DFT results

formula	symmetry	case	functional	mean atomic volume [Å³/atom]	observed
rock-salt SnTe	-	-	DFT-PBEsol	31.1	volume = 31.11 Å³/atom (diffraction)
NaLiSbNbS<sub>6</sub>	#146	uniaxially strained by +1.5% along [0001]	PET-OMAD-S (machine-learned potential)	24.6	-